crystal	symmetry	system	theory	remark	result
Na$_2$MgCdP$_2$	P3m1, No. 156	-	r²SCAN	-	magnetic moment per atom 0.00 μB/atom
(001) MnFeCoNiB$_4$ surface	Pmm2, No. 25	-	r²SCAN	-	surface energy per unit area 2.35 J/m²
Cu$_2$MgO$_4$	I4$_1$/amd, No. 141	-	Boltzmann equation in the hybrid HSE06	-	proportion of lattice thermal conductivity due to interband phonon tunnelling at room temperature (Boltzmann transport, HSE06) 2.22 %; lattice thermal conductivity anisotropy ratio κ$_{max}$/κ$_{min}$ at room temperature (BTE, HSE06) 7.28; phonon thermal conductivity κ$_{ph}$ in the direction where it is lowest, from the Boltzmann equation with HSE06 at room temperature 6.53 W/m·K; average phonon broadening relative to mode frequency at room temperature from the BTE with the HSE06 hybrid functional 0.86 %; average lattice thermal conductivity at room temperature (HSE06) 33.9 W/m·K
mercury(II) metavanadate	Pbca, No. 61	-	a fit to the RPA's screening (on r²SCAN's bands)	-	inverse screening length 1.40 Å⁻¹
CdTe2	Pa-3	temperature: 300	Boltzmann equation in PET-OMAD, on a structure that the potential relaxed and DFT didn't	-	coherence (tunnelling) conductivity normalised to total κ$_L$ at room temperature (BTE, MLIP force constants) 18.63 %; MLIP-BTE ratio of four-phonon to total scattering for heat-conducting modes at room temperature 9.8 %; mean free path above which phonons carry half of the heat at room temperature (Boltzmann transport, machine-learned potential) 15.7 nm; lattice thermal conductivity κ$_a$ at room temperature (Boltzmann transport, ML potential) 0.88 W/m·K; lattice thermal conductivity κ$_b$ at room temperature from BTE calculations with an ML potential 0.88 W/m·K; κ$_L$ along c at room temperature (MLIP-BTE) 0.88 W/m·K
RbNbO3	P4mm	-	r²SCAN with independent particles and HSE06's gap	-	Abbe number V$_d$ 19.2; polarization anisotropy of the absorption onset 1.30 eV; IPA optical dielectric constant 4.72; theoretical maximum solar cell efficiency for a film 500 nm thick 0.3 %; optical absorption coefficient α at 589 nm 0.00 per μm
MnIrAl$_4$	Pmmm, No. 47	ISPIN = 1	r²SCAN	-	crystallographic density D$_x$ 7.32 g cm⁻³; cohesive energy of the solid 4.58 eV atom⁻¹; DOS(E$_F$) 0.576 per eV per atom
WMo2O6	P42/mnm	-	r²SCAN+U with independent particles and r²SCAN+U's gap, where absorption reaches 1 per μm	by direct transitions alone, 0.43 eV above the indirect gap	photon energy at α = 1 × 10⁴ cm⁻¹ 1.95 eV
YWB$_4$	P6/mmm, No. 191	-	r²SCAN	-	Λ$_{50}$ at room temperature (phonon BTE, r2SCAN) 63.1 nm; relative weight of four-phonon processes in the scattering of heat-conducting phonons at room temperature (r2SCAN Boltzmann transport) 8.0 %
(10$\bar{1}$0) Sc$_3$H$_2$S$_2$ surface	R$\bar{3}$m, No. 166	-	r²SCAN	-	surface energy per unit area 1.20 J/m²
(001) Ba$_2$Hg(BO$_3$)$_2$ surface	Pbca, No. 61	-	r²SCAN	-	surface energy per unit area 0.39 J/m²
Ti$_2$MoC$_3$	P6$_3$/mmc, No. 194	-	r²SCAN	-	formation energy from the elements -0.76 eV atom⁻¹
LiAlSi3C4	Pmn21	-	r²SCAN	-	bulk elastic modulus 192 GPa
magnesium iron hexahydride	Fm$\bar{3}$m, No. 225	-	r²SCAN	-	G 68 GPa; Young's modulus of elasticity 162 GPa
Li$_{16}$Cu$_5$Al$_{11}$	F$\bar{4}$3m, No. 216	-	r²SCAN	-	hyperbolic window width ΔE 0.00 eV; chroma C* 24; CIE L* 67; CIELAB a* 11; CIELAB yellow-blue coordinate b* -21; minimum plasma energy over polarizations 4.62 eV
MgIn$_4$Se$_7$	C2, No. 5	-	HSEsol	without LO-TO splitting	top zone-centre optical mode 292 cm⁻¹
Sc$_3$Hf$_3$Os$_4$Ir$_2$	P$\bar{3}$m1, No. 164	-	r²SCAN	-	formation energy from the elements -0.84 eV atom⁻¹
InSbSi$_2$Te$_6$	R3, No. 146	-	r²SCAN+rVV10	-	magnetic moment per atom 0.00 μB/atom
Sr2TeF2	I4/mmm	-	G0W0@r²SCAN (with r²SCAN's spin-orbit coupling added)	-	computed spin-orbit-corrected G0W0 minimum direct gap 4.30 eV; computed energy of the minimum direct gap above E$_g$ in G₀W₀ with SO coupling 0.17 eV
GeSi$_2$As	P$\bar{3}$m1, No. 164	-	r²SCAN+D4	-	formation energy from the elements -0.02 eV atom⁻¹
Sc2In2Te3Se	R-3m	-	r²SCAN	-	crystallographic density D$_x$ 5.46 g cm⁻³; energy above the convex hull of competing phases 67 meV per atom; cohesive energy of the solid 3.84 eV atom⁻¹; DOS(E$_F$) 0.05 per eV per atom
beryllium orthovanadate	C2, No. 5	-	HSEsol	-	computed smallest direct band-gap energy E$_g$,dir 4.70 eV; crystallographic density D$_x$ 3.45 g cm⁻³; energy above the convex hull of competing phases 107 meV per atom
PbIn$_8$O$_8$	Fm$\bar{3}$m, No. 225	pH: 7	a Pourbaix diagram (r²SCAN, with tabulated energies of ions and oxides)	-	Gibbs free energy relative to the stable Pourbaix phases at 1.23 V and pH 7 1.06 eV atom⁻¹; proportion of atoms other than O and H forming aqueous or gaseous species at 1.23 V and pH 7 0.00 %; volume of oxygen-bearing solid decomposition products relative to the original volume at 1.23 V and pH 7 1.8
ScSiS$_3$	P$\bar{3}$1m, No. 162	-	r²SCAN+rVV10	-	bulk elastic modulus 34 GPa